Measurements on Ta2Co (I4/mcm) find a volume of 15.49 Å³/atom (diffraction). PBEsol predicts that tetragonal Ta₂Co (#140) has a volume per atom of 15 A^3/atom.
r²SCAN gives tetragonal Ca₂SSe (#123) a volume per atom of 25 A^3/atom.